DFT results

With PBE, we obtain for orthorhombic AlBNAs in Pmm2, orthorhombic a DOS near EF (about ±0.2 eV) of 0.201 states/eV per atom and a mean Fermi velocity ⟨vF⟩ of 8.294 10⁵ m/s. Calculations on Ti6GaBSb in P-6 with PBE yield a DOS near EF (about ±0.2 eV) of 0.683 states/eV per atom. With LDA, we obtain for cubic NbCo2 in Fd-3m, cubic a DOS near EF (about ±0.2 eV) of 1.521 states/eV per atom. With PBE+D3(BJ), we obtain for tetragonal Na5PF2 in P4/mmm, tetragonal a DOS near EF (about ±0.2 eV) of 0.062 states/eV per atom. With RPBE, we obtain for cubic KIrIn in F-43m, cubic a DOS near EF (about ±0.2 eV) of 0.808 states/eV per atom and a mean Fermi velocity ⟨vF⟩ of 3.096 10⁵ m/s. With vdW-DF-cx, we obtain for trigonal HfV2N3 in P-3m1, trigonal a DOS near EF (about ±0.2 eV) of 0.692 states/eV per atom. With AM05, we obtain for orthorhombic PtPdSi2 in Pmc21, orthorhombic (+1% biaxial strain in the (001) plane) a DOS near EF (about ±0.2 eV) of 0.245 states/eV per atom. With LDA, we obtain for tetragonal PdAuAg6 in P4/mmm, tetragonal (-0.8% biaxial strain in the (001) plane) a DOS near EF (about ±0.2 eV) of 0.228 states/eV per atom. With PBE, we obtain for tetragonal HfTi2N3 in I4/mmm, tetragonal a DOS near EF (about ±0.2 eV) of 0.373 states/eV per atom, an intraband plasma frequency ωp (isotropic average) of 6.511 eV, an intraband plasma frequency ωp (E ∥ ab) of 7.596 eV, an intraband plasma energy for polarisation parallel to the c axis of 3.431 eV, a (ρλ)_avg over directions of 8.091 10⁻¹⁶ Ω m² and a ρ0λ within the basal plane of 6.128 10⁻¹⁶ Ω m². With PBE, we obtain for cubic PtNiSi in F-43m, cubic (at 15 GPa) a DOS near EF (about ±0.2 eV) of 0.575 states/eV per atom and a mean Fermi velocity ⟨vF⟩ of 6.969 10⁵ m/s. With r2SCAN, we obtain for PbCdH4 in P4/mmm (at 2 GPa) a DOS near EF (about ±0.2 eV) of 0.075 states/eV per atom. With PBE, we obtain for rhombohedral ZrTaCN in R3m, rhombohedral (+4.5% biaxial strain in the (0001) plane) a DOS near EF (about ±0.2 eV) of 0.343 states/eV per atom, a mean Fermi velocity ⟨vF⟩ of 7.035 10⁵ m/s, an energy relative to the unstrained structure of 70.86 meV atom⁻¹ and a mean biaxial stress (tension positive) of 20.44 GPa. With PBEsol, we obtain for TaZr2N3 in I4/mmm (+3% uniaxial strain along [100]) a DOS near EF (about ±0.2 eV) of 0.366 states/eV per atom and a uniaxial tensile stress (negative in compression) of 8.852 GPa. Calculations on TaRuCo2 in P4/mmm (+5.4% shear strain between [110] and [001]) with PBEsol yield a DOS near EF (about ±0.2 eV) of 1.085 states/eV per atom and a mean Fermi velocity ⟨vF⟩ of 3.092 10⁵ m/s. Calculations on hexagonal ordered Ta0.2Nb0.8N in P-6m2, hexagonal with r2SCAN+rVV10 yield a DOS near EF (about ±0.2 eV) of 0.068 states/eV per atom. Measurements on unstrained MnAuSb (F-43m) find an ordered moment of 4.2 μB (for Mn). With PBE, we obtain for cubic MnAuSb in F-43m, cubic (on the lattice of MnPtSb) a DOS near EF (about ±0.2 eV) of 0.474 states/eV per atom, a mean Fermi velocity ⟨vF⟩ of 4.814 10⁵ m/s, a spin polarization near the Fermi level of -41.08 % and a largest on-site spin moment of 3.938 μB.